Simulation summary

* Ru$_{8}$Zn$_{2}$Bi$_{6}$O$_{27}$ (C2): r2SCAN density 8.14 g/cm³, energy above competing phases 44 meV/atom, cohesive energy 4.56 eV/atom, states at Fermi level 0.13 per eV per atom
* FeNa$_{2}$RbO$_{3}$ (Pnma): r²SCAN+U gain of the lowest order found, collinear or not, over the try's own 0.0 meV per magnetic atom, gain of a non-collinear order with the crystal held 0.0 meV per magnetic atom, gain of a non-collinear order over the lowest collinear one 0.0 meV per magnetic atom, gain of a non-coplanar order over the lowest flat or collinear one 0.0 meV per magnetic atom, lead of the lowest order, collinear or not, over parallel spins 163 meV per magnetic atom, magnetisation with spins free to turn 0.00 T
* BaSbO$_{2}$I (Cmcm): derived from diffusion Monte Carlo on cohesion (with LDA's fixed nodes) and from the RPA on formation and cohesion (on r²SCAN's orbitals) shortfall of the RPA's cohesive energy 0.11 eV per atom
* V$_{4}$Si$_{4}$O$_{13}$ (P$\bar{1}$): r²SCAN+U+rVV10 magnetic moment 0.0 μB/atom
* Ir$_{2}$SrO$_{6}$ (P$\bar{3}$1m): r2SCAN density 7.46 g/cm³, energy above competing phases 13 meV/atom, cohesive energy 5.08 eV/atom
* GaAuI$_{4}$ (I$\bar{4}$): optB86b-vdW magnetic moment 0.0 μB/atom
* Cr$_{3}$Al$_{3}$Li$_{4}$Sb$_{2}$O$_{16}$(110) surface (Cm): r²SCAN+U surface energy 1.1 J/m2
* half-Heusler PtMgSb(331) surface (F$\bar{4}$3m): r2SCAN surface energy 1.0 J/m2
* β-Y2Si2O7 (C2/m): r²SCAN+rVV10 volume 13 Å³/atom [measured: volume 12.91 Å³/atom (100 K, diffraction)]
* Ga$_{3}$Cu$_{3}$SiSe$_{8}$ (P$\bar{4}$): the RPA on a reaction (on r²SCAN's orbitals) energy to give off solid Se by the RPA 0.81 eV per Se atom
* NbNa$_{2}$H$_{6}$ (P$\bar{6}$2m): r2SCAN density 2.84 g/cm³, energy above competing phases 2 meV/atom, cohesive energy 2.74 eV/atom, states at Fermi level 0.21 per eV per atom
* Al$_{3}$IrZr$_{2}$(10$\bar{1}$4) surface (R$\bar{3}$m): r2SCAN surface energy 2.1 J/m2
* Ti$_{2}$Pb$_{4}$Sb$_{2}$O$_{13}$ (Imm2): HSE06 computed least direct gap 3.21 eV
* Fe2GaAl (Pmmm): PBEsol+DMFT at 600 K with a fixed double counting, paramagnetic paramagnet's gap by DMFT 0.0 eV, mass enhancement by DMFT 4.08, electronic heat capacity coefficient γ by DMFT, per formula unit 76.8 mJ/(mol K²), largest instantaneous local moment along one axis by DMFT 2.15 μB, lasting local moment by DMFT 1.54 μB
* Cu$_{3}$PSe$_{4}$ (I$\bar{4}$2m): r2SCAN shear modulus 30.2 GPa, Young's modulus 79.5 GPa
* Hf6NiBi2 (P-62m): r2SCAN density 13.39 g/cm³, energy above competing phases -56 meV/atom, cohesive energy 5.57 eV/atom, states at Fermi level 0.56 per eV per atom
* Ga$_{2}$MnS$_{4}$ (I$\bar{4}$): HSE06 computed least direct gap 3.52 eV, computed band gap with spin-orbit coupling 3.52 eV [measured: band gap 3.47 eV (single crystal, in the basal plane, spectroscopic ellipsometry), band gap 3.75 eV (single crystal, along c, spectroscopic ellipsometry)]
* HfZrCo4B4 (P4/mmm), (001) surface, no spin: r2SCAN surface energy 2.7 J/m2
* Mn$_{2}$NiTl$_{2}$O$_{6}$ (R$\bar{3}$): r²SCAN+U computed band gap 1.8 eV
* CuY$_{3}$O (Cmcm), spin polarisation off: r2SCAN density 5.64 g/cm³, cohesive energy 5.17 eV/atom, states at Fermi level 0.795 per eV per atom
* Sn$_{4}$Pd$_{15}$Fe(113) surface (P4/mmm): r2SCAN surface energy 1.4 J/m2
* Bi$_{2}$SrO$_{6}$(0001) surface (P$\bar{3}$1m): r²SCAN+rVV10 (remark: perhaps lowered by a distortion) surface energy 1.6 J/m2
* KPF$_{6}$ (R$\bar{3}$): r2SCAN volume 13 Å³/atom [measured: KPF6 (Pa-3): volume 14.32 Å³/atom (diffraction)]
* ordered Mn$_{5}$Ge$_{1.5}$Si$_{1.5}$ (P$\bar{6}$2m): r2SCAN largest atomic moment 3.36 μB, magnetisation 1.60 T, size of the spin polarisation at Fermi level 14 %, lead of parallel spins over the best other order 47 meV per magnetic atom
* Ba$_{2}$PI(10$\bar{1}$7) surface (R$\bar{3}$m): r2SCAN surface energy 0.3 J/m2
* Fe8Pt (I4/mmm), (001) surface: r2SCAN surface energy 2.3 J/m2
* Ga$_{4}$Co$_{3}$Fe (Im$\bar{3}$m): OFR2 magnetic moment 0.0 μB/atom
* Cr$_{2}$NaS$_{4}$(11$\bar{2}$) surface (P2/m): r2SCAN surface energy 0.4 J/m2
* BaPd2In (Pnma): LDA magnetic moment 0.0 μB/atom
* chalcopyrite GaCuTe$_{2}$ (I$\bar{4}$2d): r²SCAN+rVV10 shear modulus 28 GPa, Young's modulus 73 GPa [measured: Young's modulus 60.4 GPa (chalcopyrite, ultrasound)]
* Na2MgGeO4 (I-4): r2SCAN magnetic moment 0.0 μB/atom
* cubic SnBaO$_{3}$(110) surface (Pm$\bar{3}$m): r²SCAN+rVV10 surface energy 1.7 J/m2